When Zr4NiGa in P4/mcc is calculated with PET-OMat-S (machine-learned potential) (remark: without LO-TO splitting), the maximum zone-center phonon frequency (no LO-TO splitting) is 232 1/cm. When Cu1 O6 Ta2 in Cmmm is calculated with SevenNet-l3i5 (machine-learned potential) (remark: without LO-TO splitting), the maximum zone-center phonon frequency (no LO-TO splitting) is 850 1/cm. We ran MACE-MPA-0 (machine-learned potential) on B1 Ni3 Sr1 in Imma (remark: without LO-TO splitting) and found that its maximum zone-center phonon frequency (no LO-TO splitting) is 532 1/cm. We ran r2SCAN+D3(BJ) on C13H10N4S5 in C2 (1 GPa) (remark: without LO-TO splitting) and found that its maximum zone-center phonon frequency (no LO-TO splitting) is 3400 1/cm. When Pt3Au2Ga2 in R-3m is calculated with HISS (remark: without LO-TO splitting), the maximum zone-center phonon frequency (no LO-TO splitting) is 218 1/cm. When Co1 Ge2 Ru1 Ti2 in Pmc21 is calculated with PET-OMat-S (machine-learned potential) (remark: without LO-TO splitting), the maximum zone-center phonon frequency (no LO-TO splitting) is 309 1/cm. We ran hybrid DFT (HSE06) on MoCu3Te4 in P-43m (remark: without LO-TO splitting) and found that its maximum zone-center phonon frequency (no LO-TO splitting) is 251 1/cm. We ran DFT (PBEsol) on Al4 Mn1 in I4/m (remark: without LO-TO splitting) and found that its maximum zone-center phonon frequency (no LO-TO splitting) is 396 1/cm. When Li4SnSiS6 in Cm is calculated with PET-OMat-S (machine-learned potential) (remark: without LO-TO splitting), the maximum zone-center phonon frequency (no LO-TO splitting) is 558 1/cm. We ran SevenNet-l3i5 (machine-learned potential) on Ba1 Hf2 O6 Pb1 in Pmm2 (remark: without LO-TO splitting) and found that its maximum zone-center phonon frequency (no LO-TO splitting) is 687 1/cm. When Pt3 Se2 in R32 is calculated with hybrid DFT (HSE06) (remark: without LO-TO splitting), the maximum zone-center phonon frequency (no LO-TO splitting) is 206 1/cm. When C2H6N4Se2 in P21/c (3 GPa) is calculated with r2SCAN+D3(BJ) (remark: without LO-TO splitting), the maximum zone-center phonon frequency (no LO-TO splitting) is 3386 1/cm. When ordered HfSe0.75S0.25 in C2 is calculated with PET-OMat-S (machine-learned potential) (remark: without LO-TO splitting), the maximum zone-center phonon frequency (no LO-TO splitting) is 300 1/cm. When C40H60N2O6 in P-1 is calculated with PET-OMAD-S+D3(BJ) (machine-learned potential) (remark: doubtful: the cell isn't fully relaxed; without LO-TO splitting), the maximum zone-center phonon frequency (no LO-TO splitting) is 3134 1/cm. We ran DFT (PBEsol) on Co2 Pt1 W1 in P4/mmm (remark: without LO-TO splitting) and found that its maximum zone-center phonon frequency (no LO-TO splitting) is 231 1/cm. We ran MACE-MPA-0 (machine-learned potential) on RbN3 in R-3m (remark: without LO-TO splitting) and found that its maximum zone-center phonon frequency (no LO-TO splitting) is 2204 1/cm. In experiments on RbN3 (I4/mcm), the highest zone-centre phonon is 2008 cm⁻¹ (infrared). When ordered VMn2Ge0.5Si0.5 in P4/mmm is calculated with DFT (PBEsol) (remark: without LO-TO splitting), the maximum zone-center phonon frequency (no LO-TO splitting) is 374 1/cm. We ran DFT (r2SCAN) on Cs1 I1 O3 in R3m (remark: without LO-TO splitting) and found that its maximum zone-center phonon frequency (no LO-TO splitting) is 772 1/cm. We ran SevenNet-l3i5 (machine-learned potential) on Bi1 Cu2 La1 O4 in P-3m1 (remark: without LO-TO splitting) and found that its maximum zone-center phonon frequency (no LO-TO splitting) is 681 1/cm. When C4H7BrINS2 in Cc (6 GPa) is calculated with rVV10 (remark: doubtful: the cell isn't fully relaxed; without LO-TO splitting), the maximum zone-center phonon frequency (no LO-TO splitting) is 3134 1/cm. When In3BP2As2 in Cmm2 is calculated with PET-OMat-S (machine-learned potential) (remark: without LO-TO splitting), the maximum zone-center phonon frequency (no LO-TO splitting) is 543 1/cm. When B2 Co3 Mo1 in P6/mmm is calculated with hybrid DFT (HSE06) (remark: without LO-TO splitting), the maximum zone-center phonon frequency (no LO-TO splitting) is 776 1/cm. We ran hybrid DFT (HSE06) on Ge1 Se2 Ta1 in P63/mmc (remark: without LO-TO splitting) and found that its maximum zone-center phonon frequency (no LO-TO splitting) is 293 1/cm. We ran PET-MAD-S 1.6 (machine-learned potential) on Cu4 Pd2 Ti1 in C2/m (remark: without LO-TO splitting) and found that its maximum zone-center phonon frequency (no LO-TO splitting) is 261 1/cm.